1. SrP6 (Fddd, no. 70): r2SCAN ρ 3.077 g/cm³, mean nearest-neighbour distance 2.335 Å, unit cell dimension a 5.074 Å, lattice parameter b 11.82 Å, unit-cell edge length c 19.69 Å, mean distance between the P site and its first-shell neighbors 2.215 Å
2. Ca2AsP7 (P1): PBEsol ρ 2.681 g/cm³, mean nearest-neighbour distance 2.315 Å, unit cell dimension a 5.194 Å, lattice parameter b 5.724 Å, unit-cell edge length c 7.828 Å, average Ca-site bond length (6 nearest neighbors) 2.943 Å
3. Ba2AuP (Fm-3m, no. 225): r2SCAN ρ 6.832 g/cm³, mean nearest-neighbour distance 3.411 Å, unit cell dimension a 7.877 Å, average P-site bond length (8 nearest neighbors) 3.411 Å
4. CdZn3SeTe2S (Pm, no. 6): HSE06 ρ 5.268 g/cm³, mean nearest-neighbour distance 2.489 Å, unit cell dimension a 7.296 Å, lattice parameter b 4.215 Å, unit-cell edge length c 7.340 Å, lattice parameter β (conventional cell) 109.5 °
5. ZnTa2O6 (C2/m): r2SCAN ρ 7.904 g/cm³, mean nearest-neighbour distance 1.871 Å, unit cell dimension a 9.814 Å, lattice parameter b 3.780 Å, unit-cell edge length c 6.500 Å, lattice parameter β (conventional cell) 114.2 °
6. Pt5Zn (Cmmm): r2SCAN ρ 19.28 g/cm³, mean nearest-neighbour distance 2.732 Å, unit cell dimension a 3.916 Å, lattice parameter b 11.76 Å, unit-cell edge length c 3.895 Å, average Zn-site bond length (12 nearest neighbors) 2.749 Å
7. BaCu2InSn (I-4m2, no. 119): r2SCAN ρ 7.006 g/cm³, mean nearest-neighbour distance 2.845 Å, unit cell dimension a 4.549 Å, unit-cell edge length c 11.41 Å, average Cu-site bond length (5 nearest neighbors) 2.722 Å
8. Zr2Al (I4/mcm, no. 140): r2SCAN ρ 5.513 g/cm³, mean nearest-neighbour distance 2.852 Å, unit cell dimension a 6.832 Å, unit-cell edge length c 5.406 Å, average Al-site bond length (10 nearest neighbors) 2.882 Å [expt.: a = 6.854, c = 5.501 Å (powder, X-ray diffraction); Zr2Al (phase not stated): density 5.654 g/cm³ (X-ray density)]
9. Mn2PtPd (P4/mmm, no. 123): r2SCAN (remark: not the ground state) ρ 11.37 g/cm³, mean nearest-neighbour distance 2.702 Å, unit cell dimension a 4.213 Å, unit-cell edge length c 3.384 Å, average Mn-site bond length (12 nearest neighbors) 2.794 Å
10. AgBiO2 (R-3m, no. 166): r2SCAN ρ 7.883 g/cm³, mean nearest-neighbour distance 2.142 Å, Bi–neighbour distance averaged over the 6 closest atoms 2.389 Å
11. Cd4Pd2GaAl (P-6m2): r2SCAN ρ 8.560 g/cm³, mean nearest-neighbour distance 2.709 Å, unit cell dimension a 4.397 Å, unit-cell edge length c 8.797 Å, average Cd-site bond length (11 nearest neighbors) 2.936 Å
12. CaMgSe2 (Cmcm): HSE06 ρ 3.612 g/cm³, mean nearest-neighbour distance 2.651 Å, unit cell dimension a 4.262 Å, lattice parameter b 16.59 Å, unit-cell edge length c 5.781 Å, Se–neighbour distance averaged over the 5 closest atoms 2.826 Å
13. Ti2NbCu (Fm-3m, no. 225): r2SCAN ρ 6.737 g/cm³, mean nearest-neighbour distance 2.723 Å, unit cell dimension a 6.288 Å, average Cu-site bond length (8 nearest neighbors) 2.723 Å
14. Zr3CN2 (P-3m1, no. 164): r2SCAN ρ 6.993 g/cm³, mean nearest-neighbour distance 2.296 Å, unit cell dimension a 3.276 Å, unit-cell edge length c 8.012 Å, average Zr-site bond length (6 nearest neighbors) 2.316 Å
15. LiRuSb2O6 (R3): PBEsol ρ 6.165 g/cm³, mean nearest-neighbour distance 2.033 Å, unit cell dimension a 5.365 Å, average Sb-site bond length (6 nearest neighbors) 2.182 Å
16. Al2In (C2/m): PBEsol ρ 4.753 g/cm³, mean nearest-neighbour distance 2.878 Å, unit cell dimension a 10.63 Å, lattice parameter b 2.992 Å, unit-cell edge length c 3.986 Å, lattice parameter β (conventional cell) 111.5 °
17. Pd3Pt3GeSi2 (P-6, no. 174): r2SCAN ρ 12.99 g/cm³, mean nearest-neighbour distance 2.476 Å, unit cell dimension a 6.487 Å, unit-cell edge length c 3.626 Å, average Pt-site bond length (4 nearest neighbors) 2.456 Å
18. Zn6TaV3O16 (Cm, no. 8): HSE06 ρ 5.461 g/cm³, mean nearest-neighbour distance 1.804 Å, unit cell dimension a 11.71 Å, lattice parameter b 6.139 Å, unit-cell edge length c 8.310 Å, lattice parameter β (conventional cell) 90.11 °
19. CsY2TlS4 (P-6m2, no. 187): HSE06 ρ 4.839 g/cm³, mean nearest-neighbour distance 2.912 Å, unit cell dimension a 4.051 Å, unit-cell edge length c 15.53 Å, average S-site bond length (3 nearest neighbors) 2.762 Å
20. Ni3PdZn4As4 (P-43m, no. 215): r2SCAN ρ 7.562 g/cm³, mean nearest-neighbour distance 2.448 Å, unit cell dimension a 5.701 Å, Ni–neighbour distance averaged over the 8 closest atoms 2.440 Å, Pd–neighbour distance averaged over the 8 closest atoms 2.558 Å
21. CrGaV2O8 (C2/m, no. 12): r2SCAN ρ 4.239 g/cm³, mean nearest-neighbour distance 1.748 Å, unit cell dimension a 8.203 Å, lattice parameter b 5.563 Å, unit-cell edge length c 6.036 Å, lattice parameter β (conventional cell) 90.07 °
22. ordered Mg0.25Hg0.75S (P-4m2, no. 115): r2SCAN ρ 6.229 g/cm³, mean nearest-neighbour distance 2.524 Å, unit cell dimension a 4.157 Å, unit-cell edge length c 11.64 Å, average Hg-site bond length (4 nearest neighbors) 2.565 Å
23. SrSc2S2Se2 (Cccm, no. 66): r2SCAN ρ 3.404 g/cm³, mean nearest-neighbour distance 2.590 Å, unit cell dimension a 6.818 Å, lattice parameter b 10.76 Å, unit-cell edge length c 10.63 Å, Sr–neighbour distance averaged over the 8 closest atoms 3.215 Å
24. YPdSn (P-62m): PBEsol ρ 8.234 g/cm³, mean nearest-neighbour distance 2.850 Å, unit cell dimension a 7.449 Å, unit-cell edge length c 3.954 Å, average Y-site bond length (11 nearest neighbors) 3.150 Å